DFT results

With WC, we obtain for tetragonal ZnV2O4 an electronic density of states near the Fermi level (within about 0.4 eV) of 0.602 states/eV per atom and a maximum spin magnetic moment on a single atom of 1.575 Bohr magnetons. In experiments on it, the ordered moment is 0.65 μB (for V, 1.8 K, neutron powder diffraction).

Calculations on a substitutional O impurity at the N site (O_N) (next to 6 Ti) in hafnium titanium nitride HfTi2N3 (P4/nmm) (substitution level 1/24) with HSE03 yield an electronic density of states near the Fermi level (within about 0.4 eV) of 0.328 states/eV per atom.

With PBEsol+U, we obtain for a substitutional Cu impurity at the Mg site (Cu_Mg) in magnesium pyrovanadate (C2/c) (substitution level 1/8) a total spin magnetic moment of the cell of 1 Bohr magnetons and a maximum spin magnetic moment on a single atom of 0.703 Bohr magnetons.

With hybrid DFT (HSE06), we obtain for a substitutional Zr impurity at the La site (Zr_La) (3-fold site) in lanthanum platinum telluride La7Pt2Te2 (Imm2) (substitution level 1/21) a substitution energy E_sub of 1.6 eV.

Calculations on a substitutional In impurity at the Hg site (In_Hg) in cesium sodium mercury sulfide CsNaHgS2 (Cmme) (substitution level 1/6) with hybrid DFT (HSE06) yield a calculated largest spacing between adjacent energy levels near the Fermi level of 1.541 eV, a calculated energy gap between occupied and unoccupied states of 1.034 eV, a total spin magnetic moment of the cell of 1 Bohr magnetons and a maximum spin magnetic moment on a single atom of 0.251 Bohr magnetons.

Calculations on Nb4AlGeC2 (P-6m2) with hybrid DFT (HSE06) yield a calculated energy gap of 0.0 eV.

With r2SCAN+SOC, we obtain for the (11-20) surface of TiTa2NbMo4 (R-3m) (11.3 Å film) a WF of 4.6 eV.

Calculations on the mercury zinc sulfide HgZn2S3 (P21) with hybrid DFT (HSE06) yield a lattice parameter a of 3.929 Å, a b-axis length of 6.433 Å, a c of 10.53 Å, a crystallographic density Dx of 5.429 g cm⁻³, a nearest-neighbor distance averaged over all atoms of 2.381 Å and a conventional unit cell angle β of 100.7 degrees.

Calculations on a substitutional In impurity at the Mg site (In_Mg) (10-fold site) in Sr-Mg-Zn compound SrMg5Zn2 (Immm) (substitution level 1/15) with DFT (PBEsol) yield an electronic density of states near the Fermi level (within about 0.4 eV) of 0.463 states/eV per atom.

Calculations on the Fe-Co-Al compound FeCoAl2 (P4/mmm) ((001) biaxial strain, ε∥ = +2.25%) with PBEsol+DMFT yield a largest persistent d-electron local moment in the paramagnet of 0.523 Bohr magnetons and an instantaneous d-shell moment (maximum over sites) of 1.699 Bohr magnetons.

Calculations on a neutral Sn antisite on the Te site (Sn_Te) (next to 1 Ca, 3 Pb and 2 Sn) in calcium lead tin telluride CaPb2SnTe4 (P2/m) (vs. pure elements, 32 atoms/cell) with MACE-MPA-0 (machine-learned potential) yield a formation energy of 1.7 eV.

Calculations on the (101) surface of Nb2MoGa2 (P4/mbm) (6.2 Å film) with PBEsol+DMFT yield a largest persistent d-electron local moment in the paramagnet of 0.152 Bohr magnetons and an instantaneous d-shell moment (maximum over sites) of 1.812 Bohr magnetons.